Simulation summary

formula, symmetry, case, experimental value, functional, remark, result
α-LiH2N, I-4, "C_{N}, 25% C doping", -, r2SCAN, -, lattice constant a 5.001 Å; lattice constant c 10.34 Å; mean distance from the doped site to its 2 nearest neighbours 1.108 Å; change in volume per atom 4.853 %
MnPdGe, P-62m, -, a = 6.645 Å, LDA, -, lattice constant a 6.921 Å; lattice constant c 2.980 Å; density 9.429 g/cm³; mean distance to the nearest neighbour 2.514 Å; shortest distance between two atoms 2.458 Å
LiSrSb, Pnma, "Se_{Sb}, 1 of 8 replaced", -, r2SCAN, -, lattice constant a 8.003 Å; lattice constant b 4.803 Å; lattice constant c 8.467 Å; mean distance from the doped site to its 10 nearest neighbours 3.284 Å; change in volume per atom -1.771 %
Hf2TiVO8, Cm, "N_{O} (next to 1 Hf, 1 Ti and 1 V), 12.5% N doping", -, PBEsol, -, lattice constant a 12.66 Å; lattice constant b 3.898 Å; lattice constant c 6.549 Å; mean distance from the doped site to its 3 nearest neighbours 1.946 Å; change in volume per atom 0.306 %
ordered W0.25Mo0.75, Cmmm, -, -, PBEsol, -, lattice constant a 3.138 Å; lattice constant b 4.437 Å; lattice constant c 8.882 Å; density 12.66 g/cm³; mean distance to the nearest neighbour 2.714 Å; shortest distance between two atoms 2.713 Å
TiMoN2, P-6m2, "Sb_{Mo}, 25% Sb doping", -, PBEsol, -, lattice constant a 2.892 Å; lattice constant c 5.545 Å; mean distance from the doped site to its 6 nearest neighbours 2.287 Å; change in volume per atom 4.231 %
theta-Al2Cu, -, -, "a = 6.07, c = 4.87 Å (θ (tetragonal), precipitate in Al alloy matrix), density 4.42 g/cm³ (khatyrkite, calculated from X-ray cell, natural crystal with minor Zn)", r2SCAN, -, lattice constant a 5.987 Å; lattice constant c 4.813 Å; density 4.524 g/cm³; mean distance to the nearest neighbour 2.504 Å; shortest distance between two atoms 2.406 Å
MnCoPdNi, Pmm2, -, -, PBEsol, -, lattice constant a 2.636 Å; lattice constant b 3.558 Å; lattice constant c 5.202 Å; density 9.496 g/cm³; mean distance to the nearest neighbour 2.461 Å; shortest distance between two atoms 2.413 Å
In3P2As, I-4m2, -, -, PBEsol, -, lattice constant a 4.210 Å; lattice constant c 17.81 Å
WTaSe2Te2, P3m1, "Sb_{Se} (next to 3 W), 1 of 8 replaced", -, rev-vdW-DF2, -, lattice constant a 3.522 Å; lattice constant c 13.37 Å; mean distance from the doped site to its 3 nearest neighbours 2.746 Å; change in volume per atom 0.520 %
ordered Nb0.5Ta0.5Si, Pmm2, -, -, PBEsol, -, lattice constant a 3.231 Å; lattice constant b 3.986 Å; lattice constant c 4.855 Å
CdZnSe2, P3m1, -, -, PBEsol, -, lattice constant a 4.128 Å; lattice constant c 6.838 Å; density 5.523 g/cm³; mean distance to the nearest neighbour 2.493 Å; shortest distance between two atoms 2.440 Å
ScIn2Cu3O6, C2/m, -, -, r2SCAN, -, lattice constant a 5.684 Å; lattice constant b 9.847 Å; lattice constant c 6.047 Å; density 5.798 g/cm³; mean distance to the nearest neighbour 1.910 Å; β of the conventional cell 108.2 °
PbHgSSe, P3m1, -, -, LDA, -, lattice constant a 4.283 Å; lattice constant c 7.698 Å; density 7.046 g/cm³; mean distance to the nearest neighbour 2.618 Å; mean distance from Pb to its 4 nearest neighbours 2.831 Å
Pb3C2Ge, P3m1, -, -, r2SCAN, -, lattice constant a 3.956 Å; lattice constant c 10.13 Å
ordered W0.5Mo0.5C, Pmm2, "B_{C} (next to 4 Mo and 2 W), 6.25% B doping", -, PBEsol, -, lattice constant a 2.822 Å; lattice constant b 2.899 Å; lattice constant c 5.021 Å; mean distance from the doped site to its 6 nearest neighbours 2.207 Å; change in volume per atom 0.550 %
Li2MnCoAs2, P-4m2, -, -, PBE, doubtful, lattice constant a 3.817 Å; lattice constant c 6.255 Å; density 5.057 g/cm³; mean distance to the nearest neighbour 2.502 Å; shortest distance between two atoms 2.409 Å
Nb2OC, Imm2, -, -, PBEsol, -, lattice constant a 2.923 Å; lattice constant b 2.936 Å; lattice constant c 10.30 Å; density 8.034 g/cm³; mean distance to the nearest neighbour 2.229 Å; mean distance from C to its 6 nearest neighbours 2.231 Å
Al2SeS, -, sheet, -, PBEsol, -, lattice constant a 3.629 Å; height between the outermost atoms 4.837 Å
Sn2SbCl, R-3m, "Te_{Sb}, 1 of 7 replaced", -, PBEsol, -, lattice constant a 4.434 Å; lattice constant c 20.47 Å; mean distance from the doped site to its 6 nearest neighbours 3.138 Å; change in volume per atom 0.572 %
ZrSnS2Se2, Pm, -, -, PBE+D3(BJ), -, lattice constant a 5.955 Å; lattice constant b 3.685 Å; lattice constant c 6.578 Å
ScGaO3, Pnma, -, -, PBE, -, lattice constant a 5.381 Å; lattice constant b 7.644 Å; lattice constant c 5.066 Å; density 5.185 g/cm³; mean distance to the nearest neighbour 2.006 Å; shortest distance between two atoms 1.966 Å
MoSi3C4, P3m1, "N_{C} (site 4 of 4), 1 of 16 replaced", -, PBEsol, -, lattice constant a 3.070 Å; lattice constant c 10.63 Å; mean distance from the doped site to its 4 nearest neighbours 1.933 Å; change in volume per atom -0.633 %
alpha-quartz-type carbon dioxide, -, -, "CO2 (solid, Pa-3): density 1.53 g/cm³", PBEsol, -, lattice constant a 4.028 Å; lattice constant c 4.593 Å; density 3.397 g/cm³; mean distance to the nearest neighbour 1.394 Å; shortest distance between two atoms 1.394 Å
GaAlN2, R3m, "Sn substituting for Ga (site 2 of 4), 8.33% Sn", -, r2SCAN, -, lattice constant a 3.152 Å; lattice constant c 61.90 Å; mean distance from the doped site to its 4 nearest neighbours 2.083 Å; change in volume per atom 1.797 %
Mo3Re, P4/mmm, "Ta_{Mo} (next to 8 Mo), 8.33% Ta doping", -, r2SCAN, -, lattice constant a 4.450 Å; lattice constant c 3.147 Å; mean distance from the doped site to its 8 nearest neighbours 2.739 Å; change in volume per atom 0.765 %
β-BiI, C2/m, "Te substituting for I (site 1 of 2), 8.33% Te", -, r²SCAN+D3(BJ), -, lattice constant a 14.58 Å; lattice constant b 4.374 Å; lattice constant c 10.71 Å; mean distance from the doped site to its 2 nearest neighbours 2.935 Å; change in volume per atom -0.693 %
Pb3S2Se, Immm, -, -, PBEsol, -, lattice constant a 4.215 Å; lattice constant b 5.973 Å; lattice constant c 12.65 Å; density 7.971 g/cm³; mean distance to the nearest neighbour 2.953 Å; shortest distance between two atoms 2.941 Å
La2Sb, I4/mmm, -, "a = 4.626, c = 18.06 Å (powder, 298 K, X-ray diffraction)", r2SCAN, -, lattice constant a 4.654 Å; lattice constant c 18.30 Å
wurtzite zinc sulfide, P6_3mc, "N_{S}, 1 of 18 replaced", -, PBE, -, lattice constant a 3.812 Å; lattice constant c 6.260 Å; mean distance from the doped site to its 4 nearest neighbours 1.983 Å; change in volume per atom -2.919 %
alpha-titanium, -, -, "a = 2.95, c = 4.683 Å (α, hcp, commercially pure), density 4.505 g/cm³ (α, hexagonal, 293 K)", PBE, -, lattice constant a 2.934 Å; lattice constant c 4.640 Å; density 4.596 g/cm³; mean distance to the nearest neighbour 2.873 Å; mean distance from Ti to its 12 nearest neighbours 2.903 Å
ordered Ga0.8Al0.2P, Imm2, -, -, PBE, -, lattice constant a 3.896 Å; lattice constant b 19.46 Å; lattice constant c 5.501 Å